DFT results

When Al3Ga3N2P4 [Cm, No. 8] (+1.6% biaxial strain in the (010) plane, other dimensions held) is calculated with SevenNet-0+D3(BJ) (machine-learned potential), the strain-induced change in total energy is 5.286 meV/atom and the average in-plane normal stress (+ tensile, − compressive) is 2.971 GPa.

Experiment gives C (Fd-3m) at ambient pressure a volume of 5.67 Å³/atom (323 K, diffraction). We ran GFN1-xTB (tight binding) on carbon [Fd-3m, No. 227] (at 9 GPa) and found that its volume per atom is 5.5 A^3/atom.

When TaNbSe5 [I4mm] is calculated with GGA-PBEsol, the heat of formation is -0.22 eV/atom.

When BiIn2GaO6 [R3] is calculated with GGA-PBEsol (remark: doubtful: it includes the strain energy of another functional's geometry), the heat of formation is -1.54 eV/atom.